Simulation summary

According to r²SCAN+U+rVV10, CuO$_{4}$Re [P$\bar{4}$3m] has a heat of formation of -1.48 eV atom⁻¹.
At the r²SCAN level, GeN$_{32}$Sc$_{35}$ [P3m1] shows a ρ$_{calc}$ of 4.26 g/cm³, an energy relative to the most stable decomposition products of 20 meV atom⁻¹, a cohesive energy of the solid of 6.46 eV atom⁻¹ and a N(E$_{F}$) of 0.13 per eV per atom.
At the TDDFT on the F centre (PBE0, in an embedded cluster) level, Br$_{6}$CsMgRb$_{3}$ [R$\bar{3}$c] shows a mean F-center absorption energy (TDDFT) of 2.38 eV, a TD-DFT energy of the lowest component of the F-centre absorption band of 1.97 eV and a F-center band splitting (TDDFT) of 0.75 eV.
At the r²SCAN level, CsMgSb [P4/nmm] shows a magnetization M of 0.00 Bohr magnetons per atom.
At the r²SCAN+rVV10 level, HfO$_{4}$Th [C2/c] shows a V/N of 13.4 Å^3/atom.
According to r²SCAN, CaCs$_{6}$O$_{8}$TeV$_{2}$ [P$\bar{3}$m1] has a heat of formation of -2.37 eV atom⁻¹.
At the RPBE level, the (11$\bar{2}$0) surface plane of Ga$_{3}$IrRu$_{3}$Zn [R$\bar{3}$m] shows a RPBE adsorption energy of H of -0.47 eV, a ΔE$_{ads}$(OH) at the RPBE level of 0.18 eV and a H adsorption energy minus OH adsorption energy (RPBE) of -0.65 eV.
According to r²SCAN, a neutral O vacancy in Ca3LaHf4O12 [Pm] (O-rich) has a defect formation energy of 5.96 eV.
According to r²SCAN, YHfPd6 [R-3m] has a heat of formation of -0.89 eV atom⁻¹.
According to r²SCAN+rVV10, the (01-13) surface of YI2 [P-3m1] has a surface energy per unit area of 0.27 J/m^2.
According to an estimate of Ce³⁺'s light (r²SCAN+U ΔSCF and a learned potential's force constants), GdRbSe$_{3}$Zn [Cmcm] has an estimated Stokes shift of the Ce³⁺ emission of 0.18 eV and an estimated bandwidth of each component of the Ce³⁺ emission doublet at room temperature of 164 meV.
According to r²SCAN, Sm2HfN3 [Fddd] has a V/N of 14.3 Å^3/atom.